Task: estimate the DFT-PBE result for cubic Sc2IrPd (space group Fm-3m).
Answer: magnetic moment 0.00 μB/atom

Q: What does DFT-r2SCAN give for quadruple perovskite CeCu3Mn4O12?
A: The volume is 9.7 Å³/atom.

Task: estimate the DFT-r2SCAN result for orthorhombic KAg3O2 (space group Ibam).
Answer: density 6.03 g/cm³, energy above competing phases 16 meV/atom and cohesive energy 3.03 eV/atom

Q: What does DFT-HSE06 give for trigonal CaBeZnAs2 (space group P3m1)?
A: The calculated least direct gap is 1.95 eV.

Q: What does DFT-r2SCAN give for NaRhP (space group P4/nmm) (no spin)?
A: The bulk modulus is 66 GPa.

Q: What does DFT-r2SCAN give for SrGa2N2 (space group R-3m)?
A: The formation energy is -0.58 eV/atom.

Q: What does DFT-r2SCAN give for tetragonal Sr2V2O5 (space group P4/mmm)?
A: The density is 5.23 g/cm³, the energy above competing phases is 51 meV/atom, the cohesive energy is 5.84 eV/atom and the states at Fermi level is 0.43 per eV per atom.

Q: What does DFT-PBE give for orthorhombic Mo2N (space group Pnnm)?
A: The bulk modulus is 294 GPa.
As measured, Mo2N (phase not stated) has a bulk modulus of 301 GPa.

Task: estimate the PBEsol+DMFT at 600 K with J = 0.7 eV and a fixed double counting result for tetragonal CrFeNi2 (space group I4/mmm) (j: 0.7, double counting: fixed, kelvin: 600).
Answer: magnetic ions' share of the states at the poorer edge of the gap by DMFT, taken as 0 if there is no gap or a wide band sets it 0.0 %

Q: What does DFT-HSE06 give for tetragonal Ca2Y2ZnN4 (space group I4/mmm)?
A: The calculated least direct gap is 1.59 eV.

Q: What does r2SCAN+U give for orthorhombic Cs2KMnO4 (space group Pmn21)?
A: The volume is 21.1 Å³/atom.

Task: estimate the DFT-r2SCAN result for monoclinic (S4)(AsF6)2 (space group C2/m).
Answer: calculated band gap 2.73 eV

Task: estimate the DFT-HSE06 result for cubic TlAcTe2 (space group Fm-3m).
Answer: calculated least direct gap 1.76 eV

Q: What does r2SCAN+rVV10 give for rhombohedral Tl2Zn2Pt3S6 (space group R-3m)?
A: The volume is 19.9 Å³/atom.

Q: What does DFT-r2SCAN give for orthorhombic K2Pd3Se4 (space group Fmmm)?
A: The density is 5.08 g/cm³, the energy above competing phases is -43 meV/atom and the cohesive energy is 3.49 eV/atom.

Task: estimate the DFT-PBE result for quartz-type BPO4.
Answer: volume 10.0 Å³/atom
Measurements on it find a volume of 9.48 Å³/atom (diffraction).